Computed values

crystal, space group, system, measured, theory, result
SnIBr2, C2/m, -2% biaxial strain in the (001) plane, -, HSE06+D3, cell length a 7.270 Å; b 12.14 Å; c 8.718 Å; ρ_calc 3.711 g/cm3; average nearest-neighbor distance 2.516 Å; smallest first-neighbour distance of bromine 2.468 Å
Sr₆ZnAl, "Fmmm, #69", -, -, r2SCAN, cell length a 8.072 Å; b 8.074 Å; c 20.97 Å; ρ_calc 3.005 g/cm3; average nearest-neighbor distance 3.571 Å
C12H4I4Se2S4, P-1, at 4 GPa, -, r²SCAN+rVV10, cell length a 6.850 Å; b 7.966 Å; c 8.497 Å; ρ_calc 3.975 g/cm3; average nearest-neighbor distance 1.489 Å; smallest first-neighbour distance of sulfur 1.706 Å
RbCr₅S₈, "C2/m, #12", +0.5% biaxial strain in the (001) plane, "RbCr5S8 (C2/m): a = 17.835, b = 3.452, c = 8.654 Å (diffraction, on the paper's own axes)", r2SCAN, cell length a 18.10 Å; b 3.516 Å; c 8.745 Å; ρ_calc 3.724 g/cm3; average nearest-neighbor distance 2.449 Å; smallest first-neighbour distance of sulfur 2.355 Å
In₅Ga₂As₂Sb₅, "R3m, #160", at 1 GPa, -, r2SCAN, cell length a 4.433 Å; c 76.21 Å; ρ_calc 5.655 g/cm3; average nearest-neighbor distance 2.667 Å; smallest first-neighbour distance of indium 2.628 Å; first-shell In bond distance (max.) 2.830 Å
TiNi₅, "Cmmm, #65", +1.5% biaxial strain in the (001) plane, -, r2SCAN, cell length a 3.583 Å; b 10.72 Å; c 3.496 Å; ρ_calc 8.439 g/cm3; average nearest-neighbor distance 2.481 Å; smallest first-neighbour distance of titanium 2.503 Å
Ga4SeS3, Cm, -, -, rev-vdW-DF2, cell length a 15.79 Å; b 3.660 Å; c 6.334 Å; ρ_calc 4.158 g/cm3; average nearest-neighbor distance 2.371 Å; conventional-cell β 97.63 °
TiSn₂S₂Se₄, "P3m1, #156", at 3 GPa, -, r²SCAN+rVV10, "cell length a 3.648 Å; c 17.33 Å; ρ_calc 5.529 g/cm3; average nearest-neighbor distance 2.585 Å; ⟨d_NN⟩ (Ti site, 6-fold coordination) 2.566 Å"
Fe₃Sn₄, "C2/m, #12", at 4.5 GPa, -, PBEsol, cell length a 12.04 Å; b 4.065 Å; c 5.190 Å; ρ_calc 8.854 g/cm3; average nearest-neighbor distance 2.543 Å; smallest first-neighbour distance of iron 2.527 Å
MoInO₄, "P3̄m1, #164", -, -, HSE06, cell length a 5.863 Å; c 7.539 Å; ρ_calc 4.065 g/cm3; average nearest-neighbor distance 1.883 Å
Ag₃BiSe₄, "I4̄2m, #121", +1.2% biaxial strain in the (001) plane, -, r2SCAN, cell length a 6.177 Å; c 11.90 Å; ρ_calc 6.205 g/cm3; average nearest-neighbor distance 2.628 Å; smallest first-neighbour distance of selenium 2.613 Å; first-shell Se bond distance (max.) 2.716 Å
PbSnSeTe, "P4mm, #99", -, -, r2SCAN, cell length a 4.454 Å; c 12.75 Å; ρ_calc 6.992 g/cm3; average nearest-neighbor distance 2.957 Å
Sr₂CaMgCl₈, "Cmmm, #65", -1% biaxial strain in the (100) plane, -, HSE06, cell length a 9.189 Å; b 9.085 Å; c 8.317 Å; ρ_calc 2.503 g/cm3; average nearest-neighbor distance 2.636 Å; smallest first-neighbour distance of chlorine 2.537 Å
Ag₃P₁₁, "Cm, #8", +1% biaxial strain in the (100) plane, "unstrained Ag3P11 (monoclinic, Cm): density 3.88 g/cm³ (X-ray density, X-ray diffraction)", r2SCAN, cell length a 13.02 Å; b 7.650 Å; c 6.691 Å; ρ_calc 3.799 g/cm3; average nearest-neighbor distance 2.259 Å; smallest first-neighbour distance of phosphorus 2.183 Å
W4Mo3, I4/mmm, +2% uniaxial strain along [110], -, r2SCAN, cell length a 3.185 Å; c 22.07 Å; ρ_calc 15.19 g/cm3; average nearest-neighbor distance 2.722 Å; smallest first-neighbour distance of tungsten 2.722 Å; first-shell W bond distance (max.) 2.777 Å
CuPN₂, "I4̄2d, #122", -, "a = 4.503, c = 7.616 Å (powder X-ray diffraction)", HSE06, cell length a 4.483 Å; c 7.622 Å; ρ_calc 5.313 g/cm3; average nearest-neighbor distance 1.757 Å; smallest first-neighbour distance of nitrogen 1.637 Å; first-shell N bond distance (max.) 1.637 Å